DFT results

| compound | symmetry | method | remark | result | measured |
|---|---|---|---|---|---|
| CsAcO2 | R-3m | HSE | - | calculated least direct gap 3.76 eV; calculated band gap with spin-orbit coupling 3.55 eV; calculated least direct gap with spin-orbit coupling 3.55 eV | - |
| Mn3(AsO4)(OH)4 | Pnma | HSE | - | calculated least direct gap 3.02 eV | - |
| Ra2PBr | R-3m | HSE | - | calculated least direct gap 1.93 eV; calculated band gap with spin-orbit coupling 1.79 eV; calculated least direct gap with spin-orbit coupling 1.79 eV | - |
| goethite (FeO(OH)) | Pnma | GW (G0W0 from r2SCAN) | - | calculated least direct gap 2.82 eV; calculated band gap with spin-orbit coupling 2.82 eV; quasiparticle weight at valence top 0.66; quasiparticle weight at conduction bottom 0.63 | - |
| CsTl2GaF6 | R-3m | r²SCAN | - | calculated least direct gap 5.08 eV; calculated band gap with spin-orbit coupling 4.86 eV | - |
| SrAg2O4 | I4_1/a | HSE | - | calculated least direct gap 2.58 eV; calculated band gap with spin-orbit coupling 2.47 eV | - |
| Mg3MnI8 | R-3m | HSE | - | calculated least direct gap 3.78 eV; calculated band gap with spin-orbit coupling 3.71 eV | - |
| Ca5Mo2N7 | P-1 | HSE | - | calculated least direct gap 2.20 eV; calculated band gap with spin-orbit coupling 2.20 eV | - |
| SrNdAgS3 | C2/m | HSE | 4f levels left out | calculated least direct gap 1.76 eV | - |
| Ba2ZnFe2F14 | Pc | HSE | - | calculated least direct gap 1.85 eV | - |
| Cu2PtF6 | C2/c | HSE | - | calculated least direct gap 0.61 eV | - |
| Ra2FeTaO6 | Fm-3m | HSE | - | calculated least direct gap 3.22 eV; calculated band gap with spin-orbit coupling 3.09 eV | - |
| KNaMnH9 | Pnma | r²SCAN | - | calculated least direct gap 4.57 eV | - |
| SrTa2O3(PO4)2 | R-3m | r²SCAN | - | calculated least direct gap 3.17 eV; calculated band gap with spin-orbit coupling 3.08 eV | - |
| BaPb2SnBr8 | P2/m | HSE | - | calculated least direct gap 3.18 eV; calculated band gap with spin-orbit coupling 2.43 eV; calculated least direct gap with spin-orbit coupling 2.71 eV | - |
| BaCd2P2 | P-3m1 | HSE | - | calculated least direct gap 1.54 eV; calculated band gap with spin-orbit coupling 1.52 eV | band gap = 1.46 eV (powder, photoluminescence) |